AM05 run on Hf₂BN (P2₁/m) finished: DOS within ~0.4 eV of EF = 0.270 states/eV per atom
MS-B86bl run on (010) MgHg₂Te₃ surface (Cc), 20.6 Å film finished: calculated band-gap energy = 0.79 eV
MS1 run on Li₄Al₂Ga₂Te₅Se₃ (P1) finished: hole effective mass (harmonic mean over directions) = 0.476 m0
PET-OMat-S (machine-learned potential) run on (101̄1) Li₂CaAg₂P₂ surface (R3̄m), 10.9 Å film finished: surface energy per unit area = 0.87 J/m2
r2SCAN meta-GGA run on Sr2MgSn (Fm-3m), (110) surface, 11.3 Å film finished: nearest-neighbor distance averaged over all atoms = 3.443 Å, film thickness (nucleus to nucleus) = 9.090 Å, minimum distance between any two atoms = 3.408 Å
r2SCAN meta-GGA run on Pd2Cu7 (P-31m), (10-10) surface, 7.8 Å film finished: DOS within ~0.2 eV of EF = 0.351 states/eV per atom
HSE06 hybrid DFT run on Y₂Pt₄InAl, (101̄0) surface slab, about 8 Å thick, with Co for the outermost Pt finished: calculated band-gap energy = 0.00 eV
SCAN+rVV10 run on Pd₄Au₄Ag, (100) surface slab, about 8 Å thick (on the ordered crystal's own axes) finished: vacuum work function = 5.30 eV
PBEsol+DMFT run on BaLaNiBiO₆ (Cm), neutral point defect V_{Ba}, 40-atom cell finished: largest paramagnetic-state d-shell local moment at long times = 0.287 μ_B, largest instantaneous d-electron local moment = 1.301 μ_B
HSE12 run on CoAg (P3m1) finished: magnetic moment per atom = 1.05 μB per atom
r2SCANh run on HgO (mercury(II) oxide) (C2/c), point defect Zn_{Hg}, 1 in 18 finished: calculated largest spacing between adjacent energy levels near the Fermi level = 2.253 eV, calculated energy gap between occupied and unoccupied states = 2.253 eV; vs measured: undoped HgO (Pnma): band gap = 1.9 eV (powder)
HSE06 hybrid DFT run on Zr₃PbO₈ (I4̄2m), neutral point defect V_{Zr} (8-fold site), 24-atom cell finished: mean radial shift ⟨Δr⟩ of the defect's first neighbours (negative if inward) = 0.176 Å, largest displacement of a host atom = 0.376 Å
PBEsol0 run on HfTi₂O₆ (P1), neutral point defect V_{O} (site 3 of 6), 36-atom cell finished: calculated largest spacing between adjacent energy levels near the Fermi level = 2.621 eV, calculated energy gap between occupied and unoccupied states = 2.266 eV, net spin magnetic moment per cell = 2 μ_B, largest atomic spin magnetic moment = 0.697 μ_B
HSE06 hybrid DFT run on AuAgSn₄ (C2/m) finished: DOS within ~0.4 eV of EF = 0.385 states/eV per atom
HSE06 hybrid DFT run on (112̄0) MgCd₂S₂Te surface (P3m1), 10.6 Å film finished: ionization potential = 5.78 eV
r2SCAN meta-GGA run on (100) Pd₂ZnIn₂ surface (P4/mbm), 6.9 Å film (remark: doubtful) finished: DOS within ~0.2 eV of EF = 0.440 states/eV per atom